Computed values

W4MoN5 (space group P-6m2), C substituting for N (site 1 of 3), 1 in 20 by DFT (r2SCAN) (remark: doubtful: the cells may differ in a second way, such as a distortion that only some of them made, so their differences needn't come from the stated change) → density of states within about 0.4 eV of the Fermi energy 0.495 states/eV per atom
3R-molybdenum(IV) selenide, two-dimensional structure, 5 layers by DFT (LDA) → directionally averaged hole effective mass (harmonic mean) 0.880 m_e
corundum-type diindium trioxide, (0001) face, 4.8 Å film by SevenNet-0+D3(BJ) (machine-learned potential) → surface energy σ 1.31 J m-2
magnesium monoxide by rSCAN → average volume per atom 9.2 Å3/atom; vs measured: volume 9.34 Å³/atom (300 K, diffraction)
Ta2TiMoC2 (space group P3m1, trigonal) by DFT (PBEsol) → density of states within about 0.4 eV of the Fermi energy 0.522 states/eV per atom
V2NbTa2C5 (space group Immm, orthorhombic), (001) face, 23.0 Å film by revPBE → vacuum work function 3.63 eV
Zr4S2Se3Te3 (space group P3m1, trigonal), Va(Zr)⁰ center (site 1 of 4), 48-atom cell, from the pure elements by rVV10 → ΔEf 4.03 eV
diarsenic tritelluride (space group C2/m, monoclinic), two-dimensional structure, 1 layer by PET-OMat-S+D3(BJ) (machine-learned potential) → formation energy from the elements 0.11 eV/atom
wurtzite aluminium arsenide, As(i)⁰ center, 36-atom cell, Al-rich by PBE+D4 (remark: doubtful: it includes the strain energy of another functional's geometry) → ΔEf 3.72 eV
FeB-type titanium monosilicide (space group Pnma, orthorhombic) by DFT (r2SCAN) → density of states within about 0.4 eV of the Fermi energy 0.373 states/eV per atom
Ti2Mo3 (space group C2/m, monoclinic), (100) face, 6.3 Å film by DFT (LDA) → density of states within about 0.2 eV of the Fermi energy 1.298 states/eV per atom
Ga3Sb2P (space group Imm2, orthorhombic), (010) face, 12.5 Å film by DFT (r2SCAN) → mean nearest-neighbour distance 2.458 angstrom, film thickness t from the outermost nuclear positions 10.91 angstrom, shortest nearest-neighbor distance 2.334 angstrom
PdAuIn4Sb4 (space group C222, orthorhombic), (010) face, 5.9 Å film by MACE-MPA-0 (machine-learned potential) → surface energy σ 0.32 J m-2
wurtzite magnesium telluride by hybrid DFT (HSE06) → calculated max. energy gap near EF 3.181 eV, calculated HOMO-LUMO gap 3.181 eV; vs measured: band gap 3.49 eV (β, wurtzite, direct)
In2AlN3 (space group Cmc2_1, orthorhombic), (100) face, 15.4 Å film by DFT (PBE) → valence band maximum below the vacuum level 5.18 eV
PtPdGeSi (space group Pmc2_1, orthorhombic) by DFT (PBEsol) → density of states within about 0.2 eV of the Fermi energy 0.255 states/eV per atom
2H-metallic silver, (0001) face, 4.8 Å film by WC (remark: doubtful: it includes the strain energy of another functional's geometry) → surface energy σ 0.97 J m-2; vs measured: Ag (Fm-3m): mean surface energy 1.13 J/m² (solid-vapor interface)
ordered Ga0.5Al0.5As (space group Pmn2_1, orthorhombic), (100) face, 4.0 Å film by SCAN → valence band maximum below the vacuum level 5.67 eV
disilicon dinitride oxide (space group Imm2, orthorhombic) by MACE-MPA-0+D3(BJ) (machine-learned potential) → average volume per atom 12.3 Å3/atom; vs measured: Si2N2O (Cmc21): volume 11.70 Å³/atom (diffraction)
BiSb5Te9 (space group Cm), sheet, 1 layer by r2SCAN+D4 → valence band maximum below the vacuum level 5.14 eV
CaAs2O6 (space group P-31m, trigonal) by PBE0 → calculated max. energy gap near EF 6.409 eV, calculated HOMO-LUMO gap 6.409 eV
InGa2P2As (space group Imm2, orthorhombic), (100) face, 4.0 Å film by BLYP → valence band maximum below the vacuum level 4.95 eV
TiMo3CN (space group Imm2, orthorhombic), (010) face, 8.5 Å film by DFT (PBE) → calculated Eg 0.00 eV
KYOS (space group Pmm2), neutral O vacancy, 32-atom cell, from the pure elements by DFT (PBEsol) → ΔEf 6.08 eV